Computed values

Compound; Symmetry; System; experimental value; Theory; Remark; Result
Ti4VCN4; R3m; -; -; GFN1-xTB (tight binding); -; lowest optical phonon at the zone centre (negative if imaginary) 91.59 cm⁻¹
pyrophanite (TiMnO3); -; +2% uniaxial strain along [0001]; -; rigid-ion Morse (force field); -; "energy relative to the unstrained cell 2.786 meV/atom; uniaxial stress, positive in tension 3.994 GPa"
Ag3Ca3PAs2; P-6, No. 174; -2.4% biaxial strain in the (0001) plane; -; MACE-MPA-0 (machine-learned potential); -; volume 20.7 Å³ per atom
Sc2Ga2SbN5; I-4m2; -; -; LDA; doubtful: the gap is so narrow that the bands may be inverted; mean electron mass 1.85 electron masses
CaF2-type NiSi2; -; -; -; LDA; -; "density of states within about 0.2 eV of the Fermi level 0.291 states/eV per atom; mean Fermi velocity 6.616 10⁵ m/s"
MnO2; P42nm; -1.5% biaxial strain in the (001) plane; unstrained MnO2 (P42/mnm): volume = 9.24 Å³/atom (diffraction); PET-OMat-S (machine-learned potential); -; volume 9.6 Å³ per atom
SrFeNO2; P4/mmm; -; -; PET-OMat-S (machine-learned potential); without LO-TO splitting; top optical phonon 526 cm⁻¹
Cr3Si; Fm-3m, No. 225; -; -; vdW-DF2; doubtful; "density of states within about 0.2 eV of the Fermi level 0.685 states/eV per atom; mean Fermi velocity 2.685 10⁵ m/s; spin polarisation near the Fermi level -24.37 %; largest spin moment on one atom 1.298 μB"
IrCo; Pm; -; -; PET-OMat-S (machine-learned potential); -; volume 12.9 Å³ per atom
ordered W0.25Mo0.75Te2; Pmm2, No. 25; -; -; PBE; doubtful; mean electron mass 0.49 electron masses
Si4CSn3; Pm; -; -; PBEsol; -; volume 21.6 Å³ per atom
HgSnSeTe; P-6m2; -; -; PBE0; doubtful: the run may have ended in a false, metastable or unconverged electronic or spin state; calculated band gap 0.55 eV
Cu2InSn; P4/mmm; -; -; PBEsol; -; volume 17.5 Å³ per atom
Cu6AgCo; P4/mmm, No. 123; -3% biaxial strain in the (001) plane; -; EAM (force field); -; volume 12.4 Å³ per atom
CdPbRb2Cl6; P4/mmm, No. 123; -; -; PET-MAD-S 1.6 (machine-learned potential); -; energy of formation -1.72 eV per atom
PbSnSSe; -; sheet; -; PET-MAD-S 1.6 (machine-learned potential); -; lowest optical phonon at the zone centre (negative if imaginary) -35.83 cm⁻¹
Pb2HfTiO6; Fm-3m; -; -; MACE-MPA-0 (machine-learned potential); -; volume 13.4 Å³ per atom
ordered In1.5Al0.5O3; R3, No. 146; +1.6% biaxial strain in the (0001) plane, other dimensions held; -; LDA; doubtful; hole mass (harmonic mean over directions) 1.814 m_e
HfTe2; P-3m1, No. 164; +2.4% biaxial strain in the (0001) plane; -; PBE+D3(BJ); -; strain normal to the (0001) plane -1.097 %
Ni5CoFeMn; Pmmm, No. 47; -; -; SevenNet-0 (machine-learned potential); without LO-TO splitting; top optical phonon 291 cm⁻¹
NbSi3C2Ge2; Amm2; at 2.5 GPa; -; GFN1-xTB (tight binding); doubtful: it relaxed to a cell whose proportions differ from the given one's by over 8%; calculated band gap 0.00 eV
ordered Sn0.25Si0.25Ge0.5; R3m, No. 160; -; -; PBEsol; -; volume 24.8 Å³ per atom
ordered In0.5Ga0.5Sb; P3m1, No. 156; -; -; PBEsol; -; volume 31.5 Å³ per atom
SnPbO3; Amm2, No. 38; +2.25% biaxial strain in the (010) plane; -; PBE; -; "energy relative to the unstrained cell 9.206 meV/atom; mean in-plane stress, positive in tension 4.566 GPa"